DFT results

Calculations on rhombohedral barium titanate (-1% uniaxial strain along [0001]) with PET-MAD-S 1.6 (machine-learned potential) yield a volume of 12.9 Å³/atom. In the lab, unstrained BaTiO3 (R3m) shows a volume of 12.84 Å³/atom (diffraction).
With DFT (PBEsol), we obtain for SnSi5Ge6 in Cm (+1% uniaxial strain along [010]) a volume of 22.6 Å³/atom.
Calculations on cubic double perovskite strontium gallium tantalate with PET-OMat-S+D3(BJ) (machine-learned potential) yield a volume of 12.5 Å³/atom. In the lab, Sr2GaTaO6 (I4/m) shows a volume of 12.27 Å³/atom (298 K, diffraction).
With DFT (PBE), we obtain for CaMg2 in P63/mmc a volume of 28.2 Å³/atom. In experiments on CaMg2 (P63/mmc), the volume is 28.74 Å³/atom (293 K, diffraction).